First-principles data

* Sb<sub>2</sub>SeTe<sub>2</sub> in P-1, phosphorus at the selenium position (3-fold site), 1 in every 6 substituted: r2SCAN+D3(BJ)-ATM theoretical max. energy gap near E<sub>F</sub> 0.330 eV, theoretical E<sub>gap</sub> (HOMO-LUMO) 0.000 eV; vs observed: undoped Sb2SeTe2 (R-3m): band gap 0.34 eV (296 K, optical transmission)
* BaZnSe<sub>2</sub> in P4<sub>2</sub>/m, indium at the zinc position, 1 in every 8 substituted: HSE12 theoretical max. energy gap near E<sub>F</sub> 2.080 eV, net spin magnetization integrated over the cell 1 Bohr magnetons, largest atomic spin magnetic moment 0.180 Bohr magnetons
* wolframite-type magnesium molybdate: DFT-HSE06 theoretical max. energy gap near E<sub>F</sub> 3.959 eV, theoretical E<sub>gap</sub> (HOMO-LUMO) 3.959 eV; vs observed: MgMoO4 (C2/m): optical gap 4.97 eV (the energy at which the edge's Urbach tails converge, from 100 to 500 K, by optical absorption, on a single crystal)
* Sn<sub>2</sub>GeSi<sub>3</sub>N<sub>8</sub> in C2/m: DFT-HSE06 theoretical max. energy gap near E<sub>F</sub> 2.310 eV, theoretical E<sub>gap</sub> (HOMO-LUMO) 2.310 eV
* Cd<sub>4</sub>Zn<sub>4</sub>Se<sub>7</sub>Te in Pm, neutral tellurium on the cadmium site (site 2 of 4), periodic cell with 32 atoms: HISS theoretical max. energy gap near E<sub>F</sub> 1.202 eV, theoretical E<sub>gap</sub> (HOMO-LUMO) 1.202 eV
* NaCaIrH6 in F-43m: r2SCANh theoretical max. energy gap near E<sub>F</sub> 4.629 eV, theoretical E<sub>gap</sub> (HOMO-LUMO) 4.629 eV
* Ba2TiSnO6 in Pmm2, H substituting for O (site 2 of 5), 16.7% H: TASK theoretical max. energy gap near E<sub>F</sub> 2.171 eV, theoretical E<sub>gap</sub> (HOMO-LUMO) 0.000 eV
* Ga<sub>2</sub>Al<sub>4</sub>P<sub>3</sub>As<sub>3</sub> in Pmm2, indium at the gallium position (next to 2 As and 2 P), 1 in every 4 substituted: r2SCANh theoretical max. energy gap near E<sub>F</sub> 2.112 eV, theoretical E<sub>gap</sub> (HOMO-LUMO) 2.112 eV